DFT (r2SCAN) run on SrAu4Al [Cmcm] finished: V/N = 20.6 Å³/atom
r2SCAN+rVV10 run on Al4SnTe7 [Pmn21] finished: V/N = 33.9 Å³/atom
r2SCAN+rVV10 run on triclinic C17H21N [P-1] finished: V/N = 8.2 Å³/atom
DFT (r2SCAN) run on cubic Pd2ZnAl [Fm-3m] finished: V/N = 14.0 Å³/atom
DFT (r2SCAN) run on monoclinic Ba6O5Se [C2/m] finished: V/N = 23.8 Å³/atom
r2SCAN+rVV10 run on rhombohedral Cs3Sc3ZrS8 [R-3m] finished: V/N = 26.7 Å³/atom
DFT (r2SCAN) run on Y6ScAl2 [C2/m] finished: V/N = 28.0 Å³/atom
r2SCAN+rVV10 run on monoclinic KAgHfTe3 [P21/m] finished: V/N = 30.3 Å³/atom
DFT (r2SCAN) run on Sr2MnN3 [P-1] finished: V/N = 15.4 Å³/atom
DFT (r2SCAN) run on monoclinic Sr2EuPaO6 [C2/m] finished: V/N = 16.1 Å³/atom
r2SCAN+U+rVV10 run on triclinic RbAg2MoBr8 [P-1] finished: V/N = 28.9 Å³/atom
DFT (r2SCAN) run on rhombohedral Y4CuAg2Zn [R-3m] finished: V/N = 22.8 Å³/atom
DFT (r2SCAN) run on monoclinic Ba7Sr4Ca [C2/m] finished: V/N = 60.7 Å³/atom
DFT (r2SCAN) run on rhombohedral K6AgSn2 [R-3m] finished: V/N = 40.7 Å³/atom
r2SCAN+U run on orthorhombic RbSrCrF6 [Imma] finished: V/N = 16.5 Å³/atom
DFT (r2SCAN) run on orthorhombic LaRu2Ga5 [Immm] finished: V/N = 18.3 Å³/atom
DFT (r2SCAN) run on Ca2AuIn3 [Pmm2] finished: V/N = 25.5 Å³/atom
DFT (r2SCAN) run on monoclinic K2Mg2TeO6 [C2/m] finished: V/N = 13.8 Å³/atom
DFT (r2SCAN) run on triclinic PbBi6O4(PO4)4 [P-1] finished: V/N = 13.8 Å³/atom [lab value: volume = 13.73 Å³/atom (diffraction)]
DFT (r2SCAN) run on Y4Al2O [I4/mmm] finished: V/N = 24.1 Å³/atom
DFT (r2SCAN) run on rhombohedral Ti3Ta3Sb2 [R32] finished: V/N = 17.9 Å³/atom
r2SCAN+U run on tetragonal CaCoF4 [I4/mcm] finished: V/N = 12.3 Å³/atom
r2SCAN+rVV10 run on La6GeBi2Te3 [C2/m] finished: V/N = 34.2 Å³/atom
r2SCAN+rVV10 run on monoclinic Ba2YS3 [C2/m] finished: V/N = 27.7 Å³/atom
r2SCAN+rVV10 run on tetragonal La5PtTe4 [I4/mmm] finished: V/N = 32.6 Å³/atom
DFT (r2SCAN) run on cubic Mn2TiSn [Fm-3m] finished: V/N = 16.2 Å³/atom
r2SCAN+rVV10 run on orthorhombic Ag2SnSbS4 [Pmn21] finished: V/N = 20.8 Å³/atom
DFT (r2SCAN) run on monoclinic BaIn2ZrF8 [P2/m] finished: V/N = 18.8 Å³/atom
DFT (r2SCAN) run on Y6SnGe2S3 [C2/m] finished: V/N = 24.3 Å³/atom
DFT (r2SCAN) run on NbSn [P213] finished: V/N = 20.2 Å³/atom
DFT (r2SCAN) run on tetragonal Sc2AuGa [P4/mmm] finished: V/N = 19.2 Å³/atom
DFT (r2SCAN) run on rhombohedral Pd2ZnIn4 [R-3m] finished: V/N = 21.4 Å³/atom